Computed values

[r2SCAN] As2 Cs1 H2 O8 Sc1 (P-1): volume = 14 Å³ per atom [measured: As2 Cs1 H2 O8 Sc1 (P21/c): volume 13.90 Å³/atom (293 K, diffraction)]
[r2SCAN] CoNi3Si2 (Ibam): volume = 11 Å³ per atom
[r2SCAN+rVV10] MgSO4·11H2O (P-1): volume = 9 Å³ per atom [measured: volume 8.99 Å³/atom (4 K, diffraction)]
[r2SCAN+U+rVV10] Cu2PuBr8 (C2/m): volume = 31 Å³ per atom
[r2SCAN] Al3 Ge1 Pd4 (R3): volume = 15 Å³ per atom
[r2SCAN] Br1 O4 Rb1 (Pnma): volume = 18 Å³ per atom
[r2SCAN+U+rVV10] O5 Se2 Ti1 (C2/c): volume = 14 Å³ per atom
[r2SCAN] Cr1 Ir1 Mn1 Ti1 (F-43m): volume = 14 Å³ per atom
[r2SCAN] ZrAuAl (F-43m): volume = 21 Å³ per atom
[r2SCAN] Ni6GaGe (Fm-3m): volume = 11 Å³ per atom
[r2SCAN] Mg3PtN (Pm-3m): volume = 14 Å³ per atom
[r2SCAN+rVV10] K2In3GaI6 (C2/m): volume = 41 Å³ per atom
[r2SCAN] Ca1 Ni1 P2 Pd1 (I-4m2): volume = 15 Å³ per atom
[r2SCAN] Y4TeS3 (P63/mmc): volume = 23 Å³ per atom
[r2SCAN+rVV10] C12H13N3O2S (P-1): volume = 9 Å³ per atom
[r2SCAN+rVV10] K3NaTh2Se6 (C2/m): volume = 31 Å³ per atom